We ran MS2 on B2 PtAl and found that its calculated band-gap energy is 0.00 eV. In experiments on PtAl (P213), the band gap is 0 eV (a metal, no gap).
We ran PBEsol on MnFe2Ni9 in P4/mmm, No. 123 and found that its magnetic moment per atom is 1.20 Bohr magnetons per atom.
When SnGe2Se3 in Immm, No. 71 is calculated with PET-OMat-S (machine-learned potential), the cell volume per atom is 24.4 Å3/atom.
When RuPdPtNi in Pmmm, No. 47 (at the lattice parameters of RuCoPtNi) is calculated with PBE, the density of electronic states g(E) within roughly 0.2 eV on either side of the Fermi level is 1.452 states/eV per atom, the average Fermi velocity is 3.092 10⁵ m/s and the largest local spin magnetic moment μ_spin is 0.001 μ_B.
When Li16Nb2N8O in R-3, No. 148 (ε_biax = +1.6% in the (0001) plane, all other strains zero) is calculated with HSE06@PBE, the calculated direct gap Eg,dir is 4.573 eV.
When wurtzite magnesia in P6_3mc, No. 186 is calculated with PBEsol, the a-axis length is 3.301 Å, the c-axis length is 5.016 Å, the theoretical density is 2.828 g cm⁻³ and the ⟨dNN⟩ is 1.974 Å. Experiment gives MgO (periclase, cubic, Fm-3m) a density of 3.6 g/cm³.
We ran rev-vdW-DF2 on SrHfO3 in Imma (remark: doubtful) and found that its harmonic average of the effective mass of holes over crystal directions is 2.002 mₑ.
When TiTaW2Co12 in Amm2 (-0.75% biaxial strain in the (001) plane) is calculated with PBE, the density of electronic states g(E) within roughly 0.4 eV on either side of the Fermi level is 0.920 states/eV per atom.